With rev-vdW-DF2, we obtain for MnSnN2 (space group P3m1) (+1.5% biaxial strain in the (0001) plane) a magnetic moment of 0.62 μB per atom.

Calculations on manganese(II) bromide (MnBr<sub>2</sub>) (space group C2/m) (at 0.5 GPa) with vdW-DF-C09 yield a magnetic moment of 0.00 μB per atom.

With optB88-vdW, we obtain for PdFeMn<sub>2</sub> (space group P4/mmm) a magnetic moment of 1.99 μB per atom.

With GGA-PBE, we obtain for LaSbRu<sub>2</sub>O<sub>6</sub> (space group R32) a magnetic moment of 0.20 μB per atom.

With DFT-LDA, we obtain for Ni<sub>2</sub>H (space group R-3m) a magnetic moment of 0.12 μB per atom.

With SCAN, we obtain for InVAs2I2 (space group Cm) a magnetic moment of 0.17 μB per atom.

Calculations on Ga<sub>2</sub>MnSr<sub>2</sub>O<sub>6</sub> (space group Cmce) with PBE+U yield a magnetic moment of 0.45 μB per atom.

With GGA-PBE, we obtain for gaspéite (nickel carbonate) a magnetic moment of 0.00 μB per atom.

Calculations on chromium diantimonide (CrSb<sub>2</sub>) (space group Pnn2) with revTPSS yield a magnetic moment of 0.00 μB per atom. Experiment gives CrSb2 (I4/mcm) a saturation moment per atom of 0.4 μB (saturation moment).

Calculations on PtNiCo<sub>4</sub>Ru<sub>2</sub> (space group P2/m) (biaxially strained by -1.5% in the (010) plane) with GGA-PBE yield a magnetic moment of 0.91 μB per atom.

With GGA-PBE, we obtain for MnFePtNi (space group Pmmm) (+0.5% biaxial strain in the (001) plane) a magnetic moment of 1.79 μB per atom.

With GGA-PBE, we obtain for Ta3Fe2IrC (space group Fd-3m) a magnetic moment of 0.00 μB per atom.

With optB88-vdW, we obtain for VHfO<sub>4</sub> (space group Pc) (at 7.5 GPa) a magnetic moment of 0.17 μB per atom.

Calculations on HfMnLa<sub>2</sub>O<sub>6</sub> (space group P4/mmm) (at 6 GPa) with PBE+U yield a magnetic moment of 0.45 μB per atom.

With DFT-LDA, we obtain for FeTaSe4 (space group P-6m2) a magnetic moment of 0.26 μB per atom.

Calculations on Al<sub>3</sub>GdBC<sub>2</sub> (space group P6<sub>3</sub>mc) with PBE+U yield a magnetic moment of 1.00 μB per atom.